First-principles data

crystal, space group, method, remark, formation energy [eV/atom], measured
orthorhombic Ga₃PSb₂, Imm2, PET-OMat-S (machine-learned potential), -, -0.20, -
tetragonal Ta₈N₅, P4/mmm, DFT-PBEsol, -, -0.98, -
alpha-ZrSi, Pnma, DFT-PBEsol, doubtful: it includes the strain energy of another functional's geometry, -1.04, "formation enthalpy -35 kcal/mol, or -0.759 eV/atom (B27 orthorhombic)"
orthorhombic SrCaIr₂O₆, Amm2, DFT-PBE, -, -1.65, -
HfZrTi2Ge4Si4, C2, DFT-PBE, -, -0.46, -
monoclinic Ta₃WO₈, C2/m, DFT-PBEsol, -, -2.46, -
Co2NiCu, Pmm2, DFT-PBEsol, -, 0.10, -
orthorhombic WMoTe₄, Pmma, vdW-DF2, -, 0.04, -
ilmenite NiTiO₃, R3̄, DFT-PBEsol, not the ground state, -2.13, "formation enthalpy -1202 kJ/mol, or -2.492 eV/atom (298 K, Kubaschewski's thermochemical tables)"
monoclinic Mg₂CdIn₂SiO₈, Cm, DFT-PBE, -, -2.02, -
cubic Pb₄TeS₃, Pm3̄m, DFT-PBE, -, -0.44, -
trigonal Ti₃CN₂, P3̄m1, DFT-PBE, -, -1.48, -
tetragonal ZrO₂, P4₂/nmc, DFT (LDA), -, -3.82, ZrO2 (phase not stated): formation enthalpy -1098.2 kJ/mol
tetragonal Hf₂RuNi, P4/mmm, RPBE, doubtful: it includes the strain energy of another functional's geometry, -0.56, -
orthorhombic Ti₂TaRuO₈, Immm, DFT-PBEsol, -, -2.59, -
trigonal Ga₂TeSe, P3m1, PET-OMat-S+D3(BJ) (machine-learned potential), -, -0.41, -